Calculated properties

- CdCsBr3 (P6_3/mmc, no. 194): PET-OMAD-S (machine-learned potential) cell volume per atom 33.7 Å³ per atom [lab value: CdCsBr3 (P63mc): volume 34.87 Å³/atom (293 K, diffraction)]
- NiPtFe2 (Pmm2, no. 25), (010)-plane biaxial strain: -0.5%: PBEsol cell volume per atom 12.1 Å³ per atom
- SrSi2 (P6/mmm): PET-OMAD-S (machine-learned potential) cell volume per atom 22.1 Å³ per atom [lab value: SrSi2 (P4132): volume 23.26 Å³/atom (diffraction)]
- sphalerite ZnTe, at 3 GPa: PBEsol cell volume per atom 26.5 Å³ per atom [lab value: ZnTe (F-43m) at ambient pressure: volume 28.22 Å³/atom (diffraction)]
- NiCo3Ir2 (C2/m, no. 12): PBEsol cell volume per atom 11.8 Å³ per atom
- fcc Ir (Fm-3m, no. 225): PBE cell volume per atom 14.5 Å³ per atom [lab value: volume 14.15 Å³/atom (diffraction)]
- ordered Al0.25In0.75Sb0.5As0.5 (Cmm2, no. 35), at 3 GPa: LDA cell volume per atom 27.9 Å³ per atom
- AlCu2Ag (R-3m, no. 166), at 8 GPa: PBE cell volume per atom 13.3 Å³ per atom
- Cr2MoO9 (P-3m1): AM05 cell volume per atom 12.2 Å³ per atom
- ordered Sn0.5Si0.5O2 (Cmmm, no. 65), (010)-plane biaxial strain: +1.5%: PW91 cell volume per atom 10.7 Å³ per atom
- CuAu-ordered Al0.5Ga0.5N (P-4m2, no. 115): PET-OMAD-S (machine-learned potential) cell volume per atom 10.9 Å³ per atom
- Ni3Pd3GeSi2 (P-6, no. 174): SevenNet-l3i5 (machine-learned potential) cell volume per atom 13.1 Å³ per atom